Calculated properties

r2SCAN gives indium gallium telluride (InGa2Te2) (Cm, #8) a density of 6.310 g cm⁻³, a ⟨d_NN⟩ of 2.920 Å, an average bond length from In to its 6 closest atoms of 3.055 Å and an average bond length from Ga to its 6 closest atoms of 2.977 Å.

r2SCAN gives InTa4GeN2 (P-6m2, #187) a density of 13.32 g cm⁻³, a ⟨d_NN⟩ of 2.338 Å, a unit-cell edge length a of 3.207 Å, a unit cell dimension c of 13.15 Å and a mean distance between the tantalum site and the 3 closest atoms of 2.170 Å.

In experiments on unstrained GaSb (F-43m), the density is 5.6137 g/cm³ (single crystal, 298 K). r2SCAN gives zinc-blende GaSb (F-43m) (-3% biaxial strain in the (110) plane) a density of 5.756 g cm⁻³, a ⟨d_NN⟩ of 2.602 Å, a shortest center-to-vertex distance in the Ga coordination polyhedron of 2.602 Å, a longest Ga–neighbour distance in the first coordination sphere of 2.637 Å and an out-of-plane strain ε_⊥ for the (110) orientation of 1.843 %.

r2SCAN gives NiCo4Pd (P2/m) a density of 9.673 g cm⁻³, a ⟨d_NN⟩ of 2.452 Å, a unit-cell edge length a of 4.351 Å, a length of lattice vector b of 2.554 Å, a unit cell dimension c of 6.194 Å and a conventional unit cell angle β of 90.82 degrees.

r2SCAN predicts that Hg3SnSe2Te2 (Fmm2, #42) has a density of 8.674 g cm⁻³, a ⟨d_NN⟩ of 2.857 Å, a unit-cell edge length a of 8.446 Å, a length of lattice vector b of 11.93 Å, a unit cell dimension c of 8.615 Å and a mean distance between the mercury site and the 6 closest atoms of 3.002 Å.

r2SCAN+D3(BJ) gives CuSiTe3 (R-3, #148) a density of 6.201 g cm⁻³, a ⟨d_NN⟩ of 2.516 Å, a unit-cell edge length a of 6.776 Å, a unit cell dimension c of 19.17 Å and an average bond length from Cu to its 6 closest atoms of 2.745 Å.

r2SCAN predicts that V2B (I4/mcm) has a density of 5.996 g cm⁻³, a ⟨d_NN⟩ of 2.249 Å, a unit-cell edge length a of 5.326 Å, a unit cell dimension c of 4.400 Å and an average bond length from V to its 15 closest atoms of 2.612 Å.

r2SCAN predicts that intermetallic Ti5NbRh2 (P-4m2, #115) has a density of 7.033 g cm⁻³, a ⟨d_NN⟩ of 2.575 Å, a unit-cell edge length a of 5.074 Å, a unit cell dimension c of 4.934 Å and a mean distance between the titanium site and the 14 closest atoms of 2.921 Å.

r2SCAN gives Ti2V2Ru (R-3m) a density of 6.882 g cm⁻³, a ⟨d_NN⟩ of 2.440 Å, a unit-cell edge length a of 4.436 Å, a unit cell dimension c of 12.69 Å and a mean distance between the vanadium site and the 14 closest atoms of 2.840 Å.

rVV10 predicts that vanadium selenide (VSe2) (P6_3mc, #186) has a density of 5.518 g cm⁻³, a ⟨d_NN⟩ of 2.518 Å, a unit-cell edge length a of 3.404 Å, a unit cell dimension c of 12.53 Å and a mean distance between the selenium site and the 3 closest atoms of 2.519 Å.

r2SCAN gives Al3As2Sb (P3m1, #156) a density of 3.905 g cm⁻³, a ⟨d_NN⟩ of 2.492 Å, a unit-cell edge length a of 4.132 Å, a unit cell dimension c of 10.14 Å and a mean distance between the aluminum site and the 4 closest atoms of 2.534 Å.

r2SCAN gives B2Ga2Al3Sb7 (R3m) a density of 4.974 g cm⁻³, a ⟨d_NN⟩ of 2.503 Å, a unit-cell edge length a of 4.178 Å, a unit cell dimension c of 72.49 Å and a first-shell ⟨d⟩ at the Sb site of 2.561 Å.

HSE06 predicts that Cd3Pb2STe4 (R3m, #160) has a density of 5.685 g cm⁻³, a ⟨d_NN⟩ of 2.818 Å, a unit-cell edge length a of 4.677 Å, a unit cell dimension c of 59.85 Å and a mean distance between the lead site and the 4 closest atoms of 3.038 Å.

r2SCAN predicts that lutetium scandium hafnium carbide (LuScHfC2) (Imm2, #44) has a density of 8.740 g cm⁻³, a ⟨d_NN⟩ of 2.312 Å, an average bond length from Sc to its 4 closest atoms of 2.361 Å and an average bond length from Lu to its 4 closest atoms of 2.384 Å.

r2SCAN gives intermetallic CdRh2 (Fd-3m, #227) a density of 10.88 g cm⁻³, a ⟨d_NN⟩ of 2.729 Å, a unit-cell edge length a of 7.298 Å and a mean distance between the cadmium site and the 16 closest atoms of 3.059 Å.

When Nd3SnN (Pm-3m) is measured, a = 4.947 Å (X-ray powder diffraction). PBEsol gives neodymium tin nitride (Nd3SnN) (Pm-3m, #221) a density of 8.148 g cm⁻³, a ⟨d_NN⟩ of 2.635 Å, a unit-cell edge length a of 4.866 Å and a mean distance between the tin site and the 12 closest atoms of 3.441 Å.

r2SCAN predicts that MgCd2HgSeTe3 (Cm) has a density of 5.680 g cm⁻³, a ⟨d_NN⟩ of 2.735 Å, a unit-cell edge length a of 16.83 Å, a length of lattice vector b of 4.563 Å, a unit cell dimension c of 7.841 Å and a conventional unit cell angle β of 117.8 degrees.

PBEsol gives KHSe (Ama2, #40) a density of 1.941 g cm⁻³, a ⟨d_NN⟩ of 2.077 Å, a unit-cell edge length a of 8.794 Å, a length of lattice vector b of 6.973 Å, a unit cell dimension c of 6.644 Å and a mean distance between the potassium site and the 4 closest atoms of 3.261 Å.

r2SCAN predicts that Mg4PdTl (I422) has a density of 5.346 g cm⁻³, a ⟨d_NN⟩ of 2.844 Å, a unit-cell edge length a of 6.792 Å, a unit cell dimension c of 5.494 Å and a mean distance between the thallium site and the 10 closest atoms of 2.863 Å.

r2SCAN predicts that In2PBi (I-42d, #122) has a density of 6.203 g cm⁻³, a ⟨d_NN⟩ of 2.664 Å, a unit-cell edge length a of 6.343 Å, a unit cell dimension c of 12.50 Å and an average bond length from P to its 4 closest atoms of 2.586 Å.

r2SCAN predicts that Hg3S2Se (C2/c, #15) has a density of 7.643 g cm⁻³, a ⟨d_NN⟩ of 2.389 Å, a unit-cell edge length a of 7.335 Å, a length of lattice vector b of 13.23 Å, a unit cell dimension c of 7.299 Å and a conventional unit cell angle β of 113.9 degrees.

r2SCAN gives intermetallic Nb3Mo3Al2 (R32, #155) a density of 7.934 g cm⁻³, a ⟨d_NN⟩ of 2.602 Å, a unit-cell edge length a of 7.174 Å, a unit cell dimension c of 8.742 Å and a mean distance between the niobium site and the 14 closest atoms of 2.946 Å.

When Hg2WO4 (C2/c) is measured, a = 8.73, b = 11.476, c = 4.932 Å (diffraction cell quoted from ICSD 90085, on the paper's own axes). r2SCAN gives mercury tungsten oxide (Hg2WO4) (C2/c, #15) a density of 9.394 g cm⁻³, a ⟨d_NN⟩ of 1.922 Å, a unit-cell edge length a of 8.793 Å, a length of lattice vector b of 11.67 Å, a unit cell dimension c of 4.934 Å and a conventional unit cell angle β of 115.0 degrees.

In experiments on Be5Sc (P6/mmm), the density is 2.381 g/cm³ (X-ray density) and a = 4.55, c = 3.5 Å (CaCu5 type). r2SCAN gives Be5Sc (P6/mmm) a density of 2.394 g cm⁻³, a ⟨d_NN⟩ of 2.260 Å, a unit-cell edge length a of 4.533 Å, a unit cell dimension c of 3.510 Å and a mean distance between the scandium site and the 18 closest atoms of 2.783 Å.